Simulation summary

Compound  Symmetry  Method  Mean atomic volume [A^3/atom]  experiment
PbMn19O20  I-4  r2SCAN+U  13.5  -
Na6Sn2S7  C2/c  r²SCAN  24.7  volume = 24.72 Å³/atom (diffraction)
Rb2MnS2  Ibam  PBE  29.6  volume = 29.44 Å³/atom (diffraction)
Ca₃InSb₃  Pnma, No. 62  r²SCAN  31.0  -